First-principles data

| Formula | Symmetry | System | Theory | Remark | Result | measured |
|---|---|---|---|---|---|---|
| HfZrSe3Te | Pm | substitutional In on the Zr site, 1 in every 4 substituted | r²SCAN+D3(BJ) | - | unit-cell edge length a 6.436 angstrom; lattice constant b 3.797 angstrom; c-axis lattice parameter 6.633 angstrom; mean dopant-site bond length (CN = 6) 2.796 angstrom; ΔV/V (per-atom volumes) 0.266 % | - |
| ScInO3(11-20) slab | R3c | film thickness 10.8 Å | PBEsol | - | surface energy per unit area 1.42 J/m² | - |
| gamma-lithium aluminate(001) slab | - | film thickness 9.4 Å | WC | - | surface energy per unit area 1.85 J/m² | - |
| CoCu(11-20) slab | P-6m2 | film thickness 4.9 Å | PBE | - | work function 3.83 eV | - |
| Ga4AsSb3(010) slab | Cm | film thickness 8.5 Å | PBEsol | - | E_vac − E_VBM 4.64 eV | - |
| TaMoSSe3 | P3m1 | neutral Mo vacancy, periodic cell with 24 atoms | PBE+D3(BJ) | - | D(E) averaged from about 0.4 eV below to about 0.4 eV above EF 0.673 states/eV per atom | - |
| HfZrTi2O8 | P2 | - | PBEsol | doubtful: it includes the strain energy of another functional's geometry | formation energy referenced to the P2/c phases of HfTiO4 and ZrTiO4 -0.071 meV atom⁻¹ | - |
| Ge2Sn(11-20) slab | P-3m1 | 6.4-Å-thick slab passivated with hydrogen | PBE | - | electron affinity 3.80 eV | - |
| KSbS2 | C2/c | - | SCAN | - | theoretical largest gap near EF 1.779 eV; theoretical HOMO-LUMO gap 1.779 eV | band gap = 1.67 eV (polycrystal, 300 K, database entry flagged as not calculated) |
| HfTi3Si4 | Pm | substitutional Al on the Si site (site 1 of 4), with 25% aluminum | PBEsol | - | D(E) averaged from about 0.4 eV below to about 0.4 eV above EF 0.496 states/eV per atom | - |
| AgInTe2 (silver indium telluride) | R-3m | substitutional Zn on the In site, 1 in every 7 substituted | MACE-MPA-0 (machine-learned potential) | - | substitution energy E_sub 0.43 eV | - |
| InAl3As3Sb | Cm | - | HSE06 | - | theoretical band gap 1.41 eV | - |